With LDA, we obtain for TaReTe4 in Pmmn a mean atomic volume of 24 Å³ per atom. Calculations on Sb2Se2Te in R-3m (-2% strain applied along the [0001] axis) with r2SCAN+D4 yield a mean atomic volume of 29 Å³ per atom. Experimentally, unstrained Sb2Se2Te (R3m) has a volume of 28.79 Å³/atom (diffraction). Calculations on Ta5Cr2 in R-3m with PET-OMat-S (machine-learned potential) yield a mean atomic volume of 16 Å³ per atom. With PBEsol, we obtain for Ba3PtO4 in R-3c a mean atomic volume of 18 Å³ per atom. With r2SCAN, we obtain for W3CrO12 in Cm (under 5 GPa) a mean atomic volume of 13 Å³ per atom. Calculations on Cd2Hg2Te3S in P1 (-1% strain applied along the [001] axis) with PBEsol (remark: doubtful: it relaxed to a cell whose proportions differ from the given one's by over 8%) yield a mean atomic volume of 32 Å³ per atom. Calculations on MnCuSn in I4mm (at 8 GPa) with r2SCAN yield a mean atomic volume of 15 Å³ per atom. With PBEsol, we obtain for W2NiPt in Pmmm a mean atomic volume of 14 Å³ per atom. With r2SCAN, we obtain for ScKSnS4 in Imma a mean atomic volume of 26 Å³ per atom. Calculations on TaZn7 in Fm-3m with HSE06 yield a mean atomic volume of 15 Å³ per atom. Calculations on pyrochlore Sc2Si2O7 with rSCAN yield a mean atomic volume of 9 Å³ per atom. In the lab, Sc2Si2O7 (C2/m) shows a volume of 11.47 Å³/atom (diffraction). Calculations on CoNiCu4Al4 in Cm (under 1.5 GPa) with LDA yield a mean atomic volume of 12 Å³ per atom. With r2SCAN, we obtain for Tl5Sn3 in P4/mmm a mean atomic volume of 30 Å³ per atom. Calculations on wurtzite InSb with HSE12s yield a mean atomic volume of 35 Å³ per atom. In experiments on InSb (F-43m), the volume is 33.98 Å³/atom (diffraction). Calculations on Mn3CdGe2 in P6/mmm with LDA yield a mean atomic volume of 15 Å³ per atom. Calculations on ZrNiSi in Pnma with MACE-MPA-0 (machine-learned potential) yield a mean atomic volume of 15 Å³ per atom. Calculations on Ba2WInO6 in Fm-3m with optPBE-vdW yield a mean atomic volume of 15 Å³ per atom. With HSE06, we obtain for Ba3As2Sb in P-62m (ε_biax = -1.2% in the (10-10) plane) a mean atomic volume of 38 Å³ per atom. With PBEsol, we obtain for InBr in Cmcm (ε_biax = -3% in the (010) plane) a mean atomic volume of 29 Å³ per atom. In experiments on unstrained InBr (Cmcm), the volume is 32.67 Å³/atom (diffraction). With r2SCAN+D3(BJ)+SOC, we obtain for C5H7Cl2N5 in Pnma a mean atomic volume of 11 Å³ per atom. In experiments on it, the volume is 10.73 Å³/atom (150 K, diffraction). Calculations on Sr2MnWO6 in P21/c with r2SCAN+rVV10 (remark: not the ground state) yield a mean atomic volume of 13 Å³ per atom. When it is measured, the volume is 12.92 Å³/atom (diffraction). Calculations on CuCAsS in R3m with mBEEF yield a mean atomic volume of 21 Å³ per atom. With r2SCAN, we obtain for TiNiAl6 in C2 a mean atomic volume of 15 Å³ per atom. Calculations on paraelectric BaAl2O4 (+1.2% strain applied along the [0001] axis) with PBEsol yield a mean atomic volume of 15 Å³ per atom. When unstrained BaAl2O4 (P6322) is measured, the volume is 14.88 Å³/atom (diffraction). With PBEsol, we obtain for CaZrWO6 in P312 a mean atomic volume of 13 Å³ per atom. With MACE-MPA-0 (machine-learned potential), we obtain for Cu2CoSnS4 in Fmm2 (-3% uniaxial strain along [010]) a mean atomic volume of 19 Å³ per atom. Experimentally, unstrained Cu2CoSnS4 (I-42m) has a volume of 19.63 Å³/atom (diffraction). Calculations on Sc4CAs2 in I4/mmm with r2SCAN yield a mean atomic volume of 19 Å³ per atom. Calculations on VPt3 in P63/mmc with HSE06 yield a mean atomic volume of 15 Å³ per atom. In the lab, VPt3 (Pm-3m) shows a volume of 14.59 Å³/atom (diffraction). With HISS, we obtain for V6SnSi in Pm-3 a mean atomic volume of 14 Å³ per atom. Calculations on GaSe in Fm-3m with PBEsol yield a mean atomic volume of 20 Å³ per atom. Experimentally, GaSe (P63/mmc) has a volume of 24.24 Å³/atom (diffraction). Calculations on MnIrCoSn in F-43m with TPSS yield a mean atomic volume of 14 Å³ per atom. Calculations on MgHg3STe3 in R3m with r2SCAN yield a mean atomic volume of 33 Å³ per atom.